Calculated properties

Q: What does HSE06+D3(BJ) give for a two-dimensional structure of BiSbS3 [Cm] (2 layers)?
A: The ionization energy is 6.07 eV.

Task: estimate the DFT (PBEsol) result for Pb2BiLa [P4/mmm].
Answer: V/N 29.5 Å³/atom

Task: estimate the DFT-LDA result for zinc-blende CdSe [F-43m].
Answer: V/N 27.3 Å³/atom
In the lab, CdSe (P63mc) shows a volume of 28.05 Å³/atom (diffraction).

Task: estimate the MACE-MPA-0 (machine-learned potential) result for SnNi2LaSi [I4mm].
Answer: V/N 18.8 Å³/atom

Q: What does WC give for the (010) facet of PtTiSi2 [P21/m] (5.6 Å film)?
A: The workfunction is 4.32 eV.

Task: estimate the DFT-LDA result for a neutral Hf-site vacancy in HfCl4 [P-1] (30-atom cell, Cl-rich) (remark: doubtful: it includes the strain energy of another functional's geometry).
Answer: defect formation energy -0.60 eV

Q: What does r2SCAN+rVV10 give for the (100) facet of NiCoB2 [Pmn21] (7.4 Å film) (remark: doubtful: it includes the strain energy of another functional's geometry)?
A: The surface energy γ is 3.31 J/m^2.

Q: What does HSE06 hybrid DFT give for the (100) facet of ThOSe [P4/nmm] (6.0 Å film)?
A: The E_vac − E_CBM is 2.32 eV.